Co2AgCu3Al2 (R3m, #160) by r²SCAN -> magnetic moment 0.35 μB per atom
VAlO3 (P63/mmc), spins up-down-up-down by GGA-PBEsol -> magnetic moment 0.00 μB per atom
CoCu3Al4 (P4/mmm, #123) by optB88-vdW -> magnetic moment 0.03 μB per atom
CrNbZn4 (F-43m, #216) by PBEsol+SOC -> magnetic moment 0.16 μB per atom
Mn2AgSnTe4 (I-42m, #121) by v2-sregTM -> magnetic moment 0.00 μB per atom
Mg2VO3 (Immm, #71), [010] axis strained uniaxially by -2% by HSE -> magnetic moment 0.00 μB per atom
VWMoSe6 (P3m1), on the lattice of NbWMoSe6 by PBEsol+SOC -> magnetic moment 0.09 μB per atom
D03 Fe3Ge, +1% (110) biaxial strain by r²SCAN -> magnetic moment 1.70 μB per atom [experiment: unstrained Fe3Ge (Fm-3m): saturation moment per atom = 1.323 μB (saturation magnetisation)]
MnAl (manganese aluminum) (Pm-3m, #221), ferromagnetic alignment by HISS -> magnetic moment 1.71 μB per atom
CoCu2 (P-3m1, #164) by GGA-PBEsol -> magnetic moment 0.50 μB per atom
FeGa2Al6 (P-62m, #189), magnetic ordering: UUD by LDA (VWN) -> magnetic moment 0.01 μB per atom
Ba2CoPtN (P4/mmm, #123), same cell size and shape as Ca2CoPtN by revTPSS (remark: doubtful) -> magnetic moment 0.00 μB per atom
Pd6CoNi2Sn3 (C2/m, #12) by BLYP -> magnetic moment 0.11 μB per atom
ScFeCo (Imma, #74) by r²SCAN -> magnetic moment 1.02 μB per atom
C5H10N2NiO8 (P-1, #2) by DD-RSH-CAM -> magnetic moment 0.08 μB per atom
NaMoGa2F6 (Fm-3m) by PBEsol+SOC -> magnetic moment 0.30 μB per atom
B2 TiAu, at 7.5 gigapascals by MS0 (remark: doubtful) -> magnetic moment 0.53 μB per atom
BaCuSnF6 (C2) by MS2 -> magnetic moment 0.11 μB per atom
W2MnPtNi2 (P4mm, #99) by r2SCAN+SOC (remark: not the ground state) -> magnetic moment 0.66 μB per atom
Ag2AlFeCl6I2 (P1, #1), AFM, alternating (010) planes by GGA-PBEsol -> magnetic moment 0.00 μB per atom
ZnCrF6 (R-3, #148) by LDA+U -> magnetic moment 0.25 μB per atom
V3Fe4 (I4/mmm, #139) by GGA-PBEsol (remark: doubtful) -> magnetic moment 0.85 μB per atom
ZnCuAl4O8 (F-43m, #216), at 8 gigapascals by mBEEF -> magnetic moment 0.07 μB per atom
Cr4Al2SiC (P-6m2, #187) by GGA-PBEsol -> magnetic moment 0.24 μB per atom
FeInO4 (P21/c, #14), same cell size and shape as RuInO4 by r²SCAN -> magnetic moment 0.52 μB per atom
VTe3 (P21/m, #11) by r2SCAN+rVV10 -> magnetic moment 0.21 μB per atom
CrFCl2 (Immm, #71) by TASK -> magnetic moment 0.75 μB per atom
FeSbO4 (iron antimonate) (I41md, #109) by GGA-PBEsol -> magnetic moment 0.48 μB per atom
MnFe4Al3 (P4/mmm, #123), [001] axis strained uniaxially by +2% by GGA-PBEsol (remark: doubtful: the run may have ended in a false, metastable or unconverged electronic or spin state) -> magnetic moment 0.24 μB per atom
Ta2TiWCo8 (P-4m2, #115) by LDA (remark: doubtful: the result may owe much to the strain of another method's geometry) -> magnetic moment 0.00 μB per atom
Ti3Co8Al (P3m1, #156) by r²SCAN (remark: doubtful) -> magnetic moment 0.79 μB per atom
IrAgCoCu (P3m1, #156) by GGA-PBEsol -> magnetic moment 0.55 μB per atom